Calculated properties

formula & space group & system & theory & remark & result & measured \\
\hline
body-centered cubic Nb & - & at 20 GPa & r²SCAN & - & volume 16.3 A^3/atom & Nb (Im-3m) at ambient pressure: volume 17.98 Å³/atom (diffraction) \\
NaCl-type LiI & - & -2% [001] uniaxial strain & PBE0 & - & computed bandgap energy 5.94 eV & unstrained LiI (Fm-3m): band gap 5.9 eV \\
Sr₃SnTe₄ & Pm-3m, no. 221 & - & LDA & - & volume 33.9 A^3/atom & - \\
Hf₂Ge & I4/mcm, no. 140 & - & PBEsol & - & ρλ along the c-axis 10.34 10⁻¹⁶ Ω m² & - \\
TiWMoNi & F-43m & - & r²SCAN & - & volume 14.5 A^3/atom & - \\
Cu3Sn & Pm-3m & - & PET-OMAD-S (machine-learned potential) & without LO-TO splitting & highest phonon wavenumber at q = 0 (without LO–TO splitting) 208 1/cm & - \\
NbMoCSi & P3m1 & - & AM05 & - & product of resistivity and electron mean free path in the ab plane 12.35 10⁻¹⁶ Ω m²; ρλ along the c-axis 11.17 10⁻¹⁶ Ω m² & - \\
KYSe₂ & R-3m, no. 166 & - & PET-OMAD-S (machine-learned potential) & - & G_VRH 24.45 GPa; Hill-averaged Young's modulus 60.74 GPa; elastic constant C11 76.01 GPa; elastic constant C12 20.33 GPa; elastic constant C13 23.42 GPa; elastic constant C33 66.99 GPa & - \\
TaMo₂ & P-3m1, no. 164 & - & PBEsol & - & mean ρ_0 × λ over crystal directions 7.368 10⁻¹⁶ Ω m²; product of resistivity and electron mean free path in the ab plane 7.649 10⁻¹⁶ Ω m²; ρλ along the c-axis 6.864 10⁻¹⁶ Ω m²; VRH Poisson's ratio 0.318; longitudinal sound speed in the polycrystalline material 5.562 km/s; speed of sound (shear waves, polycrystal) 2.873 km/s & - \\
ordered Ti₀.₅Zr₀.₅N & P-6m2, no. 187 & - & WC & - & computed bandgap energy 0.00 eV & - \\
BaSrO2 & P4/mmm & - & LDA & - & volume 18.5 A^3/atom & - \\
MoRu₂ & I4/mmm, no. 139 & - & r²SCAN & - & computed bandgap energy 0.00 eV & - \\
Ti₂AlN & P6₃/mmc, no. 194 & +0.5% (0001) biaxial strain & PBEsol & - & relative change in the (0001) interplanar spacing -0.311 % & - \\
NbTaW2 & Cmm2 & - & rev-vdW-DF2 & - & N(E) within ~0.2 eV of E_F 0.671 states/eV per atom; Fermi velocity averaged over the Fermi surface 5.804 10⁵ m/s & - \\
ordered In₀.₇₅Ga₀.₂₅N & R-3m, no. 166 & - & GFN1-xTB (tight binding) & - & volume 13.4 A^3/atom & - \\
GaBP₂ & P3m1, no. 156 & - & MS2 & - & computed bandgap energy 0.67 eV & - \\